Simulation summary

When AgCu (space group P4/mmm, No. 123) (-2.25% strain applied along the [110] axis) is calculated with EAM (force field), the mean atomic volume is 15 Å^3/atom.

We ran GGA-PBEsol on Mg2ScCrO6 (space group C2/m, No. 12) and found that its mean atomic volume is 10 Å^3/atom.

Experiment gives BaF2 (Fm-3m) a volume of 19.86 Å³/atom (diffraction). We ran r²SCAN on Ni2In-type BaF2 and found that its mean atomic volume is 17 Å^3/atom.

As measured, PuSi (Pnma) has a volume of 21.85 Å³/atom (diffraction). When PuSi (space group Pnma, No. 62) is calculated with GAM, the mean atomic volume is 22 Å^3/atom.

Measurements on unstrained SiO2 (P6222) find a volume of 13.23 Å³/atom (diffraction). We ran non-SCC DFTB (tight binding) on SiO2 (space group P6222) (+2.4% uniaxial strain along [0001]) and found that its mean atomic volume is 13 Å^3/atom.

We ran HSE on LaSH (space group P-6m2, No. 187) (under 3 GPa pressure) and found that its mean atomic volume is 18 Å^3/atom.

We ran GGA-PBEsol on Pb2Sn2MgS5 (space group R3m) (at 8 GPa) and found that its mean atomic volume is 21 Å^3/atom.

We ran MACE-MPA-0 (machine-learned potential) on TaAg6Al5 (space group Cmmm) and found that its mean atomic volume is 17 Å^3/atom.

We ran GGA-PBEsol on Ti2Ir (space group I4/mcm) and found that its mean atomic volume is 16 Å^3/atom.

We ran MS-PBEl on MgZr3Pt2 (space group P4/mmm, No. 123) and found that its mean atomic volume is 19 Å^3/atom.

When InGa3N4 (space group R3m, No. 160) is calculated with SevenNet-0 (machine-learned potential), the mean atomic volume is 13 Å^3/atom.

When Ti3GaC (space group Pm-3m, No. 221) is calculated with TPSS, the mean atomic volume is 14 Å^3/atom.